First-principles data

When ordered Cs0.25K0.75Cl [Cmmm] (+3% biaxial strain parallel to (010)) is calculated with HSE (remark: without LO-TO splitting), the top zone-centre optical mode is 153 cm-1.
When MnGa2Sn6 [P-62m] is calculated with r²SCAN (remark: not the ground state; without LO-TO splitting), the top zone-centre optical mode is 164 cm-1.
When SrIn2I4 [C2/m] is calculated with r2SCAN+rVV10 (remark: without LO-TO splitting), the top zone-centre optical mode is 135 cm-1.
When SrAu2GeS2Se2 [C2] is calculated with GGA-PBEsol (remark: without LO-TO splitting), the top zone-centre optical mode is 366 cm-1.
When ordered Sc0.5Ga0.5N [Cm] (under uniaxial strain of -2% in the [010] direction) is calculated with GGA-PBEsol (remark: without LO-TO splitting), the top zone-centre optical mode is 704 cm-1.
We ran GGA-PBEsol on ordered Cd0.75Zn0.25Te0.75S0.25 [Pmm2] (under uniaxial strain of -2% in the [001] direction) (remark: without LO-TO splitting) and found that its top zone-centre optical mode is 260 cm-1.
We ran r²SCAN on Ta2Si3C4Ge [I-4m2] (remark: without LO-TO splitting) and found that its top zone-centre optical mode is 741 cm-1.
We ran HSE on ordered Hf0.5Zr0.5Mn2 [F-43m] (remark: doubtful; without LO-TO splitting) and found that its top zone-centre optical mode is 326 cm-1.
When AlB2As3 [P3m1] is calculated with r²SCAN (remark: without LO-TO splitting), the top zone-centre optical mode is 671 cm-1.
When VMoF6 [R-3] (under uniaxial strain of +1.5% in the [11-20] direction) is calculated with HISS (remark: without LO-TO splitting), the top zone-centre optical mode is 660 cm-1.
When W2OF8 [C2/m] (+1.2% biaxial strain parallel to (001)) is calculated with rVV10 (remark: without LO-TO splitting), the top zone-centre optical mode is 804 cm-1.
When RbScGeCl6 [P312] is calculated with BLYP (remark: without LO-TO splitting), the top zone-centre optical mode is 278 cm-1.
When Al3GaO4 [P1] (+1.2% uniaxial strain along [001]) is calculated with GGA-PBEsol (remark: without LO-TO splitting), the top zone-centre optical mode is 724 cm-1.
When Ga5Al2P3Sb4 [R3m] (-1.5% biaxial strain parallel to (0001)) is calculated with PET-OMAD-S (machine-learned potential) (remark: without LO-TO splitting), the top zone-centre optical mode is 420 cm-1.
When Ta2Se [P4/nmm] (under uniaxial strain of -0.8% in the [110] direction) is calculated with r2SCAN+D3(BJ) (remark: without LO-TO splitting), the top zone-centre optical mode is 218 cm-1.
When ordered ZnS0.5Se0.5 [P-4m2] (under biaxial strain of +2.4% in the (001) plane, other dimensions fixed) is calculated with r²SCAN (remark: without LO-TO splitting), the top zone-centre optical mode is 299 cm-1.
We ran SevenNet-0 (machine-learned potential) on YHf2N3 [P-3m1] (under uniaxial strain of +2% in the [0001] direction, other dimensions fixed) (remark: without LO-TO splitting) and found that its top zone-centre optical mode is 405 cm-1.
When BeCd2ZnTe4 [R3m] is calculated with PET-OMAD-S (machine-learned potential) (remark: without LO-TO splitting), the top zone-centre optical mode is 462 cm-1.
We ran SevenNet-l3i5 (machine-learned potential) on ordered Hg0.5Zn0.5SnBi2 [I-4] (remark: without LO-TO splitting) and found that its top zone-centre optical mode is 138 cm-1.
We ran PET-OMat-S (machine-learned potential) on PdRhIn2 [Fm-3m] (remark: without LO-TO splitting) and found that its top zone-centre optical mode is 146 cm-1.
We ran HSE on Be3ZnSeTe3 [Pm] (+2% biaxial strain parallel to (100)) (remark: without LO-TO splitting) and found that its top zone-centre optical mode is 514 cm-1.
When Ga3Al3P2Sb4 [P3m1] (under uniaxial strain of +1.5% in the [11-20] direction) is calculated with GGA-PBEsol (remark: without LO-TO splitting), the top zone-centre optical mode is 412 cm-1.
We ran r²SCAN on Cu2ZnSnS4 [I-4] (remark: without LO-TO splitting) and found that its top zone-centre optical mode is 344 cm-1. Experiment gives it a highest zone-centre phonon of 352 cm⁻¹ (single crystal, polarised Raman scattering).
When CoCuAl4 [R-3m] is calculated with EAM (force field) (remark: without LO-TO splitting), the top zone-centre optical mode is 266 cm-1.
When Co8B3C [P422] is calculated with SevenNet-l3i5 (machine-learned potential) (remark: without LO-TO splitting), the top zone-centre optical mode is 531 cm-1.
We ran HSE on NbRu3Al2 [Cmmm] (remark: without LO-TO splitting) and found that its top zone-centre optical mode is 355 cm-1.
We ran MACE-MPA-0 (machine-learned potential) on Ti3Pd2Zn [P4mm] (remark: doubtful: it relaxed to a cell whose proportions differ from the given one's by over 8%; without LO-TO splitting) and found that its top zone-centre optical mode is 294 cm-1.
We ran PET-MAD-S 1.6 (machine-learned potential) on In4GaP4Bi [Imm2] (remark: without LO-TO splitting) and found that its top zone-centre optical mode is 336 cm-1.
When LiCd2GaS4 [I-42m] (under biaxial strain of +3% in the (001) plane, other dimensions fixed) is calculated with GGA-PBEsol (remark: without LO-TO splitting), the top zone-centre optical mode is 319 cm-1.
We ran r²SCAN on Cd6S4SeTe [P3m1] (remark: without LO-TO splitting) and found that its top zone-centre optical mode is 290 cm-1.
When Cd2LaS3 [P-3m1] is calculated with PET-OMat-S (machine-learned potential) (remark: doubtful: it relaxed to a cell whose proportions differ from the given one's by over 8%; without LO-TO splitting), the top zone-centre optical mode is 208 cm-1.
We ran GGA-PBEsol on Hf4ZnGaC2 [P-6m2] (remark: without LO-TO splitting) and found that its top zone-centre optical mode is 600 cm-1.